Simulation summary

SnPb2Ge3 (space group I-4m2), -0.75% biaxial strain in the (001) plane by PET-MAD-S 1.6 (machine-learned potential) -> cell volume per atom 31.0 Å³ per atom
Ga$_2$SbAs (space group P-4m2, tetragonal), +1.5% biaxial strain in the (100) plane by MACE-MPA-0 (machine-learned potential) -> cell volume per atom 27.2 Å³ per atom
Ba$_2$ScTaO$_6$ (space group P4/mmm, tetragonal) by GGA-PBE -> cell volume per atom 14.3 Å³ per atom
AlP (space group P6$_3$/mmc, hexagonal) by rSCAN -> cell volume per atom 19.6 Å³ per atom
Ni$_3$Ga$_2$Sn$_2$ (space group Cm, monoclinic), +1% uniaxial strain along [100] by LDA -> cell volume per atom 15.3 Å³ per atom
NaMgAs (space group P4/nmm, tetragonal) by r²SCAN -> cell volume per atom 22.9 Å³ per atom [observed: volume 23.18 Å³/atom (diffraction)]
corundum-type In$_2$O$_3$ (space group R-3c, rhombohedral), at 2 GPa by GGA-PBEsol -> cell volume per atom 12.6 Å³ per atom [observed: In2O3 (R-3c) at ambient pressure: volume 12.61 Å³/atom (diffraction)]
Cd$_3$ZnS$_3$Se (space group Pm, monoclinic) by r²SCAN -> cell volume per atom 24.7 Å³ per atom
In$_3$GaTe$_4$ (space group I422, tetragonal), +3% biaxial strain in the (110) plane by PET-MAD-S 1.6 (machine-learned potential) -> cell volume per atom 33.5 Å³ per atom
fluorite-type PtGa$_2$ by PET-OMAD-S (machine-learned potential) -> cell volume per atom 17.3 Å³ per atom [observed: volume 17.21 Å³/atom (diffraction)]
PbTiO$_2$S (space group P4/mmm, tetragonal) by GGA-PBEsol -> cell volume per atom 15.1 Å³ per atom
3R-NbS$_2$ by PBE+D3(BJ) -> cell volume per atom 18.5 Å³ per atom
Li$_2$TaNbO$_6$ (space group R3, rhombohedral), +2.4% biaxial strain in the (0001) plane by LAK -> cell volume per atom 11.2 Å³ per atom
Eu$_4$Ir$_7$Rh$_3$B$_4$ (space group R-3m, rhombohedral) by PBE+U -> cell volume per atom 15.8 Å³ per atom
Hf$_6$TaNbC$_8$ (space group C2/m, monoclinic), -4.5% biaxial strain in the (001) plane by r²SCAN -> cell volume per atom 11.3 Å³ per atom
CrB-type CaSi (space group Cmcm, orthorhombic), at 2 GPa by GGA-PBEsol -> cell volume per atom 22.3 Å³ per atom [observed: CaSi (Cmcm) at ambient pressure: volume 24.22 Å³/atom (diffraction)]